Computed values

MACE-MPA-0+D3(BJ) (machine-learned potential) gives ordered K₀.₅Li₀.₅S (P6₃/mmc) a C11 of -38.54 GPa, a C12 of 122.4 GPa, a C13 of 14.73 GPa, a C33 of 47.19 GPa and a C44 of 4.14 GPa.
LDA predicts that ordered AlP₀.₂₅As₀.₇₅ (Pmm2) (using the Ga₄PAs₃ cell parameters) has an electron effective mass of 0.36 m₀.
r2SCAN gives Ge3Si3N8 (Imm2) (+2% biaxial strain in the (001) plane) a maximum first-shell bond length around nitrogen of 2.009 Å and a lattice strain perpendicular to the (001) planes of -1.533 %.
PBE gives Hf3 O9 Pb1 Sr2 (P4/mmm) (under 4 GPa) (remark: doubtful) a m_h* (harmonic average over directions) of 1.551 m₀.
rigid-ion Morse (force field) gives rock salt ZnO (Fm-3m) (ε_biax = +1.6% in the (001) plane) a strain energy E_s of 4.728 meV per atom and a mean biaxial stress (tension positive) of 4.990 GPa.
PBE predicts that Cr2 Hf1 N4 Zr1 (Cmmm) (ε_biax = -3% in the (001) plane) has a magnetization M of 0.69 μ_B/atom.
PBEsol gives Cd4 S2 Se1 Te1 (Cm) (-3% biaxial strain in (001), no Poisson relaxation) a calculated VBM–CBM gap of 0.43 eV.
PBE gives Al5 Co1 Cu1 Ir1 Ti2 (Pm) a density of states within about 0.2 eV of the Fermi energy of 0.513 states/eV per atom.
SCAN predicts that Au1 O2 Y1 (P6₃/mmc) (+3% biaxial strain in (0001), no Poisson relaxation) has a calculated VBM–CBM gap of 3.02 eV.
As measured, ZnGeN2 (Pna21) has a highest zone-centre phonon of 785.9 cm⁻¹ (single crystal, polarized micro-Raman). PBEsol predicts that ZnGeN2 (R3m) (remark: without LO-TO splitting) has a maximum zone-center phonon frequency (no LO-TO splitting) of 766 cm⁻¹.
PBEsol gives B2 AuCd (Pm-3m) an E_Hill of 47.31 GPa and an isotropic Poisson ratio (VRH) of 0.432.
PBE gives Co2 Ni4 Pd1 (R-3m) (ε_biax = -1.2% in the (0001) plane) a lattice strain perpendicular to the (0001) planes of 0.735 %.
AM05 gives Li1 Na1 Nb2 O6 (R3) a calculated VBM–CBM gap of 3.16 eV.
SevenNet-l3i5 (machine-learned potential) predicts that Sc2InN3 (Immm) has a volume per atom of 12.1 Å³/atom.
PBEsol predicts that Ca1 Cd6 Hf1 (P4/mmm) (+1.6% [100] uniaxial strain, lateral dimensions fixed) has a calculated VBM–CBM gap of 0.00 eV.
Experimentally, SiC (R3m) has a volume of 10.34 Å³/atom (51-layer polytype, diffraction). PBEsol gives 51R-SiC (R3m) a volume per atom of 10.4 Å³/atom.
PET-MAD-S 1.6 (machine-learned potential) gives Cu5 Mg2 (I4/mmm) an E_form of -0.02 eV atom⁻¹.
PBE gives Co1 Ni2 Pt1 Si4 (P2₁/m) a cell length a of 5.241 Å, a lattice constant b of 3.381 Å, a c-axis lattice parameter of 11.66 Å, a D_calc of 7.776 g cm⁻³, a ⟨d_NN⟩ of 2.315 Å and a conventional unit-cell parameter β of 90.20 degrees.
Experimentally, Al1 O3 Sc1 (orthorhombic perovskite, Pnma) has a bulk modulus of 218 GPa (298 K). MACE-MPA-0 (machine-learned potential) predicts that Al1 O3 Sc1 (R3m) has a B_0 of 193 GPa.
LDA+U predicts that O4 V1 W1 (Cmmm) (FM) has a magnetization M of 0.39 μ_B/atom.
PBEsol predicts that Ag1 Re2 Zn1 (P4/mmm) has an E_form of 0.58 eV atom⁻¹.
r2SCAN gives Al1 Ga1 O6 Y2 (R3) a D_calc of 5.259 g cm⁻³, a ⟨d_NN⟩ of 2.006 Å, a cell length a of 5.379 Å, a c-axis lattice parameter of 14.01 Å and an average distance from the Al site to its 6 nearest neighbors of 1.964 Å.
PBE predicts that ordered In₀.₅Al₀.₅Sb (R3m) has a volume per atom of 33.6 Å³/atom.
PBE gives Au1 Cs2 Ga1 I6 (P4/mmm) a volume per atom of 40.7 Å³/atom.
PET-OMat-S+D3(BJ) (machine-learned potential) predicts that Al1 Ga1 N3 Sc1 (Imm2) has a volume per atom of 9.7 Å³/atom.
PBEsol gives a nanosheet of Bi2 Se1 Te2 a lowest optical phonon frequency at Γ (imaginary shown as negative) of 38.85 cm⁻¹.
PBE+D3(BJ) gives ordered In₀.₅Al₀.₅Se (Cm) (uniaxial strain ε = +2% along [100]) (remark: doubtful) an electron effective mass of 0.29 m₀.
MACE-MPA-0+D3(BJ) (machine-learned potential) predicts that In8GeSiO16 (P-1) (remark: without LO-TO splitting) has a maximum zone-center phonon frequency (no LO-TO splitting) of 752 cm⁻¹.
PBEsol predicts that TiIn3N4 (Pm-3m) (remark: doubtful: it includes the strain energy of another functional's geometry) has an E_form of -0.33 eV atom⁻¹.
HSE06+D3(BJ) predicts that Ge1 O6 Pb1 Si1 Sr1 (Pmmm) has a calculated VBM–CBM gap of 1.83 eV.
PBE+U gives Cu2 Fe1 Mn1 O4 (C2/c) a cell length a of 8.278 Å, a lattice constant b of 8.290 Å, a c-axis lattice parameter of 6.497 Å and a conventional unit-cell parameter β of 129.4 degrees.
r2SCAN gives Cd1 Cu1 F4 (P4/mmm) (remark: not the ground state) a maximum local spin moment of 0.734 Bohr magnetons.